{"compound": "orthorhombic SbNbCl4I4", "space_group": "Pmmm", "method": "PBE+D3(BJ)", "atomic volume [Å^3/atom]": 30.8}
{"compound": "hexagonal In2ZrN2S2", "space_group": "P-6m2", "method": "r²SCAN", "atomic volume [Å^3/atom]": 17.9}
{"compound": "8H-ZnS", "system": "(0001) in-plane biaxial strain of -1.2%", "lab value": "unstrained ZnS (8-layer polytype, P63mc): volume = 19.71 Å³/atom (diffraction)", "method": "PET-OMat-S (machine-learned potential)", "atomic volume [Å^3/atom]": 19.9}
{"compound": "skippenite (Bi2Se2Te)", "space_group": "R-3m", "system": "+0.8% uniaxial deformation along [11-20]", "lab value": "unstrained Bi2Se2Te (R-3m): volume = 29.43 Å³/atom (diffraction)", "method": "DFT-LDA", "atomic volume [Å^3/atom]": 29.1}
{"compound": "trigonal ordered Ga0.5Al0.5As0.5Sb0.5", "space_group": "P3m1", "system": "(0001) in-plane biaxial strain of -0.5%", "method": "GGA-PBE", "atomic volume [Å^3/atom]": 26.8}
{"compound": "GdPt4P6", "space_group": "C2/c", "method": "PBE+U", "atomic volume [Å^3/atom]": 17.4}
{"compound": "cubic Mg2Sn", "system": "at p = 2 GPa", "lab value": "Mg2Sn (Fm-3m) at ambient pressure: volume = 25.80 Å³/atom (diffraction)", "method": "DFT-LDA", "atomic volume [Å^3/atom]": 23.7}
{"compound": "2H-AlP", "system": "at p = 8 GPa", "method": "rSCAN", "atomic volume [Å^3/atom]": 19.0}
{"compound": "cubic V4C3N", "space_group": "Pm-3m", "method": "GGA-PBEsol", "atomic volume [Å^3/atom]": 8.7}
{"compound": "orthorhombic AuAlMn2O6", "space_group": "Pmm2", "system": "at p = 5 GPa", "method": "GGA-PBE", "remark": "doubtful: it relaxed to a cell whose proportions differ from the given one's by over 8%", "atomic volume [Å^3/atom]": 10.8}
{"compound": "Mg2SiO4", "space_group": "Fd-3m", "lab value": "volume = 9.36 Å³/atom (diffraction)", "method": "PET-OMat-S (machine-learned potential)", "atomic volume [Å^3/atom]": 9.7}
{"compound": "tetragonal SrCa2F6", "space_group": "I4/mmm", "method": "PET-MAD-S 1.6 (machine-learned potential)", "atomic volume [Å^3/atom]": 14.4}